DFT (r2SCAN) gives UPS in P4/nmm, no. 129 (remark: metallic, and in good metals electrons carry most of the heat) a bulk over shear modulus of 1.57, a longitudinal sound speed of 4.55 km/s, a transverse sound speed of 2.67 km/s, a mean sound speed of 2.96 km/s, a Debye temperature of 324 K and a minimum lattice thermal conductivity of 0.75 W/(m K). In experiments on it, the Debye temperature is 267 K (single crystal, calorimetric, low-temperature heat capacity).

DFT (r2SCAN) predicts that IrCu2Al4 in Cmmm, no. 65 has a states at the Fermi level per eV per atom of its element (Ir 5d) of 0.39, a states at the Fermi level per eV per atom of its element (Cu 3d) of 0.078 and a states at the Fermi level per eV per atom of its element (Al 3p) of 0.20.

DFT (r2SCAN) gives In3Ga8Al3 in Immm, no. 71 a reflectance (450 nm) of 87 %, a reflectance (550 nm) of 87 %, a reflectance (633 nm) of 87 % and a reflectance (650 nm) of 87 %.

DFT (r2SCAN) predicts that CuAg2Au in P4mm, no. 99 has a reflectance (450 nm) of 54 %, a reflectance (550 nm) of 73 %, a reflectance (633 nm) of 90 % and a reflectance (650 nm) of 92 %.

DFT (r2SCAN) predicts that Eu2F5 in C2/c has a states at the Fermi level per eV per atom of its element (Eu 5d) of 0.018, a states at the Fermi level per eV per atom of its element (Eu 4f) of 5.16 and a states at the Fermi level per eV per atom of its element (F 2p) of 0.038.

DFT (r2SCAN) predicts that CaCu2As2 in I4/mmm, no. 139 has a mean Bader basin volume (Ca) of 13.9 Å³, a mean Bader basin volume (Cu) of 14.0 Å³ and a mean Bader basin volume (As) of 23.6 Å³.

DFT (r2SCAN) gives Ta2RhPd6 in C2/m, no. 12 a wavelength (dip in reflectance) of 510 nm and a reflectance (dip in reflectance) of 55 %.

DFT (r2SCAN) predicts that HfMn4Ga in F-43m, no. 216 has an energy of formation of -0.08 eV/atom.